## TiIr (space group Pnma)
PBEsol results
volume per atom: 14.8 Å³/atom
lab value: TiIr (P4/mmm): volume = 15.21 Å³/atom (diffraction)

## Cs₂F₆Pd (space group P3̄m1)
PBEsol results
volume per atom: 18.4 Å³/atom
lab value: Cs2F6Pd (Fm-3m): volume = 20.25 Å³/atom (diffraction)

## Pd₅Pt (space group Cmmm)
mBEEF results
volume per atom: 14.7 Å³/atom

## ilmenite-type zinc metastannate (space group R3̄)
rigid-ion Morse (force field) results
volume per atom: 11.2 Å³/atom

## AlNi₂ (space group Cmc2₁)
LDA results
volume per atom: 11.1 Å³/atom

## Cd₂Mg₃S₆Zn (space group P1)
r²SCAN results
volume per atom: 23.0 Å³/atom

## Br₄KRbTl₂ (space group P2/m)
r²SCAN+SOC results
volume per atom: 38.0 Å³/atom

## Al₂AsO₈V (space group F4̄3m)
MACE-MPA-0 (machine-learned potential) results
volume per atom: 11.2 Å³/atom